1. CsC7P [C2/m]: r2SCAN+rVV10 volume 14.9 Å³/atom
2. TlH2SI [Pmma]: r2SCAN+rVV10 volume 28.6 Å³/atom
3. Tl3BS3 [P21/m]: GGA-PBE volume 28.1 Å³/atom; vs expt.: volume = 24.98 Å³/atom (diffraction)
4. strontium mononitride [P-62m]: r²SCAN volume 17.4 Å³/atom
5. indium disilicate [C2/m]: HSE volume 12.0 Å³/atom; vs expt.: volume = 11.89 Å³/atom (300 K, diffraction)
6. Mn3CrO8 [P2/m]: r2SCAN+U volume 9.3 Å³/atom
7. TbHTe [P-6m2]: r2SCAN+rVV10 volume 19.4 Å³/atom
8. CsLiZnCl4 [I-4]: r2SCANh volume 32.0 Å³/atom